YSc2AlN4 (space group I-4m2), +0.75% uniaxial strain along [100] by SevenNet-0+D3(BJ) (machine-learned potential) → volume 12 Å3/atom
HAlO2 (space group R3m) by MACE-MPA-0 (machine-learned potential) → volume 8 Å3/atom [measured: HAlO2 (Pnma): volume 7.38 Å³/atom (diffraction)]
ordered Hf<sub>0.75</sub>Zr<sub>0.25</sub>S<sub>2</sub> (space group P-4m2, No. 115) by MACE-MPA-0 (machine-learned potential) → volume 21 Å3/atom
ScCuMn<sub>2</sub>S<sub>4</sub> (space group P4/mmm, No. 123) by MACE-MPA-0 (machine-learned potential) → volume 16 Å3/atom
MnGeO<sub>3</sub> ilmenite, under uniaxial strain of -2% in the [0001] direction by PET-OMat-S (machine-learned potential) → volume 11 Å3/atom [measured: unstrained MnGeO3 (Pbca): volume 12.07 Å³/atom (diffraction)]
gray tin (Sn), under biaxial strain of -1% in the (111) plane by DFT (LDA) → volume 34 Å3/atom [measured: unstrained Sn (Fd-3m): volume 34.19 Å³/atom (diffraction)]
ordered Hf<sub>0.5</sub>Zr<sub>0.25</sub>Ti<sub>0.25</sub>O<sub>2</sub> (space group I-4, No. 82), under biaxial strain of +1.2% in the (100) plane by r2SCAN+D3(BJ) → volume 11 Å3/atom
SiGe7 (space group Cm), -2% biaxial strain in the (010) plane by Tersoff (force field) → volume 22 Å3/atom
HfO<sub>2</sub> (space group P4<sub>2</sub>/nmc, No. 137) by MACE-MPA-0+D3(BJ) (machine-learned potential) → volume 11 Å3/atom [measured: HfO2 (P21/c): volume 11.53 Å³/atom (diffraction)]
YAlGa<sub>2</sub>N<sub>4</sub> (space group Pm, No. 6) by DFT-PBE → volume 13 Å3/atom
MgAl2 (space group I4/mmm), at 4 GPa by DFT-PBE → volume 17 Å3/atom
NbW<sub>2</sub> (space group Fmmm, No. 69), under biaxial strain of +0.8% in the (001) plane by MACE-MPA-0 (machine-learned potential) → volume 17 Å3/atom